Simulation summary

According to PBE0, ZrHfO4 (I-4m2) has a calculated band gap of 6.5 eV.

At the hybrid DFT (HSE06) level, a sheet of PtS2 (P-3m1) (4 layers) shows a calculated band gap of 0.9 eV. Measurements on PtS2 (1T layered, P-3m1) find a band gap of 1.03 eV (few layers, film, 3.8 nm, 77 K, STS).

According to HSE06@PBE, MoWSe4 (Pmma) has a calculated band gap of 1.2 eV. In experiments on Mo0.5W0.5Se2 (monolayer, P63/mmc), the optical gap is 1.65 eV (monolayer, 12 K, photoluminescence).

At the DFT (PBE) level, Ni3Cs2Se4 (Fmmm) shows a calculated band gap of 0.6 eV.